Computed values

1. C15 Co2Nb: PET-OMat-S (machine-learned potential) volume 12.6 Å³ per atom [observed: volume 12.95 Å³/atom (diffraction)]
2. AlCN2Ti2 (space group I4mm, #107), under an applied pressure of 8 GPa: HSE06 volume 9.0 Å³ per atom
3. Lu2OS2 (space group P21/c, #14), under an applied pressure of 7.5 GPa: PET-MAD-S 1.6 (machine-learned potential) volume 16.9 Å³ per atom
4. Pt7Rh2 (space group Fmmm, #69): SevenNet-l3i5 (machine-learned potential) volume 15.4 Å³ per atom
5. Ni3Cu (space group Pmm2): LDA volume 10.2 Å³ per atom
6. O4Pb2Zr (space group I4/mmm, #139), under an applied pressure of 12 GPa: r2SCAN volume 14.6 Å³ per atom
7. Co5Ti (space group F-43m, #216): PBEsol (remark: doubtful) volume 11.4 Å³ per atom
8. AlAs8Ga4In3 (space group Pm, #6): PBEsol volume 24.8 Å³ per atom